{"compound": "hexagonal MnPtGa", "space_group": "#194", "method": "PBEsol", "lowest optical phonon at the zone centre (negative if imaginary) [cm⁻¹]": 63.00}
{"compound": "TaV2Mo3", "space_group": "#65", "method": "HSE06", "density of states within about 0.2 eV of the Fermi level [states/eV per atom]": 0.582}
{"compound": "Ni4AuIn3", "space_group": "#123", "method": "PBEsol", "remark": "without LO-TO splitting", "highest zone-center phonon frequency [cm-1]": 215}
{"compound": "MgLa2TiO6", "space_group": "#12", "method": "MACE-MPA-0+D3(BJ) (machine-learned potential)", "volume [Å³/atom]": 12.2, "lab value": "MgLa2TiO6 (P21/c): volume = 12.10 Å³/atom (diffraction)"}
{"compound": "In5GaP2Sb4", "space_group": "#8", "method": "HSE06", "volume [Å³/atom]": 30.6}
{"compound": "Ba2Ru2RhAuB4", "space_group": "#21", "method": "r²SCAN", "lowest optical phonon at the zone centre (negative if imaginary) [cm⁻¹]": 74.64}
{"compound": "Hg3SnSeTe3", "space_group": "P4/mmm", "system": "on the lattice of Pb3SnSeTe3", "method": "r²SCAN", "computed band gap [eV]": 0.00}
{"compound": "BaPbNb2O6", "space_group": "Fm-3m", "system": "at 7.5 GPa", "method": "r²SCAN", "volume [Å³/atom]": 13.1}